First-principles data

B3PW91 run on HgO (space group P3221) finished: calculated VBM–CBM gap = 3.00 eV [experiment: HgO (Pnma): band gap 2.2 eV]
PBEsol run on Al3CuNi2 (space group Cmmm, orthorhombic), under 10 GPa pressure finished: calculated VBM–CBM gap = 0.00 eV
DD-r2SCANH run on Nb2O5 (space group Pmmn, orthorhombic) finished: calculated VBM–CBM gap = 4.47 eV [experiment: Nb2O5 (phase not stated): band gap 3.49 eV (approximate)]
HISS run on CaEu3Sn8 (space group P-3m1) (remark: doubtful: it relaxed to a cell whose proportions differ from the given one's by over 8%) finished: calculated VBM–CBM gap = 0.00 eV
DD-RSH-CAM run on ordered Cd0.2Zn0.8Te (space group P3m1, trigonal), under biaxial strain of +2% in the (0001) plane, other dimensions fixed finished: calculated VBM–CBM gap = 2.08 eV
LDA run on Hg3SeTe2 (space group I-4m2, tetragonal) finished: calculated VBM–CBM gap = 0.00 eV
LDA run on RbCl2F (space group P4/mmm, tetragonal), uniaxially strained by +1% along [100], zero transverse strain finished: calculated VBM–CBM gap = 2.13 eV
r2SCAN+rVV10 run on AgNiMg2 (space group Fm-3m, cubic) finished: calculated VBM–CBM gap = 0.00 eV
HSE06 run on Cu3O (space group P-31m, trigonal), under 3 GPa pressure (remark: doubtful) finished: calculated VBM–CBM gap = 0.33 eV
BEEF-vdW run on Ta3HfSi2 (space group Fmm2, orthorhombic) finished: calculated VBM–CBM gap = 0.00 eV
HSE06 run on AgAl2Se3I (space group Cm) finished: calculated VBM–CBM gap = 2.40 eV
PBEsol run on AlScY2S6 (space group R3, rhombohedral) finished: calculated VBM–CBM gap = 1.83 eV
TM run on GaBNSb (space group P3m1, trigonal), biaxially strained by +3.6% in the (0001) plane finished: calculated VBM–CBM gap = 0.00 eV
r2SCAN+D3(BJ) run on SbNS2Cl6 (space group Immm) finished: calculated VBM–CBM gap = 1.88 eV
LDA run on Na2SrSnI6 (space group R3) finished: calculated VBM–CBM gap = 2.88 eV
HSE06 run on Mg6SSe2Te3 (space group Pm, monoclinic) finished: calculated VBM–CBM gap = 2.80 eV
DD-r2SCANH run on Ga2ScN3 (space group Cmc2_1, orthorhombic) finished: calculated VBM–CBM gap = 4.08 eV
r2SCAN run on V3B4 (space group Immm), on the lattice of Ti3B4 finished: calculated VBM–CBM gap = 0.00 eV
HSE06 run on SnLi2GeSe3S (space group Cm, monoclinic) finished: calculated VBM–CBM gap = 2.18 eV
PBEsol0 run on In2GaAlP4 (space group P3m1) finished: calculated VBM–CBM gap = 2.13 eV [experiment: Al0.25Ga0.25In0.5P (alloy, F-43m): band gap 2.25 eV (disordered alloy, at direct-indirect crossover composition)]
PBEsol+DMFT run on SnCuNb4 (space group I422, tetragonal) finished: calculated VBM–CBM gap = 0.00 eV
optB86b-vdW run on In2Sr2O2Te3 (space group C2/m, monoclinic), cell parameters taken from Sr2Bi2O2Te3 finished: calculated VBM–CBM gap = 0.32 eV
HSE06 run on HfS2 (space group Fd-3m, cubic) finished: calculated VBM–CBM gap = 1.40 eV [experiment: HfS2 (1T layered, P-3m1): band gap 2.0 eV]
HSE06 run on 2H-WTe2, -1% [0001] uniaxial strain finished: calculated VBM–CBM gap = 1.23 eV [experiment: WTe2 (1T', 6-layer polytype): band gap 0.06 eV (quantum spin Hall monolayer on bilayer graphene/6H-SiC, ARPES)]
LDA (VWN) run on ordered MgS0.5Te0.5 (space group P3m1, trigonal) finished: calculated VBM–CBM gap = 1.36 eV
optPBE-vdW run on PtPdFe2Mn2 (space group P2/m, monoclinic), cell parameters taken from Mn2Fe2PdNi finished: calculated VBM–CBM gap = 0.00 eV
PBEsol run on zircon-type ScVO4 (space group I41/amd) finished: calculated VBM–CBM gap = 2.60 eV [experiment: optical gap 3.49 eV (77 K, lowest band of the luminescence excitation spectrum)]
PBEsol run on Ga4Mn (space group Im-3m, cubic), biaxially strained by +1% in the (001) plane finished: calculated VBM–CBM gap = 0.00 eV [experiment: unstrained Ga4Mn (Im-3m): band gap 0 eV (a metal, no gap)]
PBEsol+SOC run on IrB (space group P6_3/mmc, hexagonal) finished: calculated VBM–CBM gap = 0.00 eV
HLE17 run on PbIn2CdO6 (space group R3, rhombohedral) finished: calculated VBM–CBM gap = 0.98 eV
AM05+U run on Zn2GeO4 (space group I-42m, tetragonal) finished: calculated VBM–CBM gap = 2.61 eV [experiment: Zn2GeO4 (R-3): band gap 4.4 eV (powder, diffuse reflectance)]
HSE06 run on θ-Al2O3, under biaxial strain of +2% in the (001) plane, other dimensions fixed finished: calculated VBM–CBM gap = 6.22 eV [experiment: unstrained Al2O3 (θ, C2/m): band gap 7.4 eV]